First-principles data

LAK predicts that WNbS3Se (space group P3m1) (remark: doubtful: it includes the strain energy of another functional's geometry) has an enthalpy of formation of -0.92 eV atom⁻¹. In experiments on K2UO4 (I4/mmm), the formation enthalpy is -1921 kJ/mol (298.15 K, National Bureau of Standards evaluation of thermochemical measurements). r²SCAN predicts that K2UO4 (space group I4/mmm) has an enthalpy of formation of -2.85 eV atom⁻¹. DFT-LDA predicts that SnGeSTe (space group Pm) (remark: doubtful: it includes the strain energy of another functional's geometry) has an enthalpy of formation of -0.25 eV atom⁻¹. DFT-LDA gives CdNiLa2O6 (space group R-3) (remark: doubtful: it includes the strain energy of another functional's geometry) an enthalpy of formation of -2.39 eV atom⁻¹. PBEsol+D3(BJ) gives Sn2CdZnO6 (space group R3) (remark: doubtful: it includes the strain energy of another functional's geometry) an enthalpy of formation of -1.60 eV atom⁻¹. r²SCAN predicts that Sr2Mg2SiSn (space group P21/m) has an enthalpy of formation of -0.56 eV atom⁻¹. r²SCAN gives Cu2ThAs2 (space group P-3m1) an enthalpy of formation of -0.76 eV atom⁻¹. HSE predicts that Al4Ag (space group R-3m) (remark: doubtful: it includes the strain energy of another functional's geometry) has an enthalpy of formation of -0.02 eV atom⁻¹. r²SCAN gives K2PbBr4 (space group C2/m) an enthalpy of formation of -1.69 eV atom⁻¹. r²SCAN gives Sc2SnSe2Te2 (space group C2) (C2 order) an enthalpy of formation of -1.17 eV atom⁻¹. MACE-MPA-0 (machine-learned potential) predicts that InNi2Y (space group P63/mmc) has an enthalpy of formation of -0.39 eV atom⁻¹. GGA-PBEsol gives Co2Pd3Ni2 (space group R3m) an enthalpy of formation of 0.09 eV atom⁻¹. GGA-PBEsol predicts that Cd4SnTe5 (space group R-3m) has an enthalpy of formation of -0.28 eV atom⁻¹. HSE predicts that RbAgHgSe2 (space group I-4m2) has an enthalpy of formation of -0.60 eV atom⁻¹. PET-OMat-S (machine-learned potential) gives PdCu2Si (space group I4/mmm) an enthalpy of formation of -0.22 eV atom⁻¹. BEEF-vdW gives Ag3SbO4 (space group C2/c) (remark: doubtful: it includes the strain energy of another functional's geometry) an enthalpy of formation of -0.62 eV atom⁻¹. r²SCAN gives PdIrRaSe6 (space group P-6m2) (remark: doubtful: the cell's symmetry or starting geometry may have kept it from a lower structure) an enthalpy of formation of -0.49 eV atom⁻¹. rev-vdW-DF2 predicts that CrZn2S4 (space group Ama2) has an enthalpy of formation of -0.48 eV atom⁻¹. GGA-PBEsol predicts that Co4SrBaC4 (space group I422) has an enthalpy of formation of 0.17 eV atom⁻¹. MACE-MPA-0 (machine-learned potential) gives SnIn2N (space group P63/mmc) an enthalpy of formation of 0.24 eV atom⁻¹. DFT-LDA gives SnGe4SSe4 (space group R3m) (remark: doubtful: it includes the strain energy of another functional's geometry) an enthalpy of formation of -0.32 eV atom⁻¹. DFT-LDA predicts that VCoSr2O6 (space group Fm-3m) has an enthalpy of formation of -2.74 eV atom⁻¹. GGA-PBEsol gives Al2Ga3In2As7 (space group R3m) an enthalpy of formation of -0.29 eV atom⁻¹. r²SCAN predicts that Ga6NP5 (space group P3m1) has an enthalpy of formation of -0.41 eV atom⁻¹. r²SCAN gives Mg3Ag5 (space group C2/m) an enthalpy of formation of -0.15 eV atom⁻¹. MACE-MPA-0 (machine-learned potential) predicts that LaAl5Sr4 (space group P4/mmm) has an enthalpy of formation of -0.14 eV atom⁻¹. mBEEF gives Ga4NP2As (space group Pmm2) an enthalpy of formation of -0.30 eV atom⁻¹. PET-OMAD-S (machine-learned potential) gives Hg7Se5Te2 (space group R3m) an enthalpy of formation of -0.17 eV atom⁻¹. SevenNet-0 (machine-learned potential) gives Cd6Hg2S7Se (space group P3m1) an enthalpy of formation of -0.51 eV atom⁻¹. HSE gives Cu5Ru (space group P4/mmm) an enthalpy of formation of 0.14 eV atom⁻¹. GGA-PBEsol predicts that Ga5Ir2 (space group C2/c) has an enthalpy of formation of -0.40 eV atom⁻¹. HSE predicts that CoRuZrGe (space group F-43m) (remark: doubtful: it includes the strain energy of another functional's geometry) has an enthalpy of formation of -0.66 eV atom⁻¹.